First-principles data

Compound & Symmetry & System & Functional & Result & experiment \\
\hline
Cr$_{23}$C$_{6}$ & Fm$\bar{3}$m & $\mathrm{Be_{Cr}}$ (12-fold site), 1 in every 23 substituted & r2SCAN meta-GGA & density of states within about 0.4 eV of the Fermi energy 0.762 states/eV per atom & - \\
V$_{5}$Ru$_{2}$ & C2/m & - & optB88-vdW & density of states within about 0.2 eV of the Fermi energy 0.673 states/eV per atom & - \\
Pt4Pd3 & Immm & (010) surface, 3.9 Å film & HSE06 hybrid DFT & calculated VBM–CBM gap 0.0 eV & - \\
In$_{6}$PSb$_{5}$ & C2 & (100) slab, 13.6 Å thick & DFT-LDA & calculated VBM–CBM gap 0.4 eV & - \\
CsInF3 & R-3 & Cl substituting for F, 1 in 18 & DFT (PBEsol) & lattice parameter along the a axis 6.664 Å; unit cell dimension c 16.29 Å; average distance from the dopant site to its nearest neighbor 2.500 Å; relative change in mean atomic volume 3.276 % & - \\
Sc$_{15}$Mo$_{3}$N$_{17}$F & P1 & - & TM & density of states within about 0.4 eV of the Fermi energy 0.332 states/eV per atom & - \\
Cs$_{4}$LiAg$_{3}$Ti$_{2}$Te$_{8}$ & C2 & - & DFT (PBEsol) & mean bond length at the Li site for 4-fold coordination 2.753 Å; mean bond length at the Ag site for 4-fold coordination 2.774 Å & - \\
TlIn$_{3}$Sc$_{4}$O$_{8}$ & Pm & - & r2SCAN meta-GGA & m$_{e}$* 0.50 m₀ & - \\
Pd$_{3}$Te$_{4}$ & I4$_{1}$/amd & - & r2SCAN meta-GGA & lattice parameter along the a axis 7.946 Å; unit cell dimension c 11.27 Å & - \\
SnSiO3 & Cmcm & - & r2SCAN+D3(BJ) & V/N 12 A^3/atom & - \\
BiNbO4 & P-1 & Pt substituting for Bi (7-fold site), 12.5% Pt & HSE06 hybrid DFT & calculated largest gap near E$_{F}$ 2.033 eV; calculated E$_{gap}$ (HOMO-LUMO) 1.757 eV; net spin magnetic moment per cell 1 μB; highest spin magnetic moment among all atomic sites 0.494 μB & BiNbO4 (P-1): optical gap 3.36 eV (at an unstated temperature, by diffuse reflectance, on a polycrystal) \\
TaNi4Al5 & P4/mmm & (110) surface, 8.0 Å film & DFT (PBEsol) & surface energy per unit area 2.0 J/m2 & - \\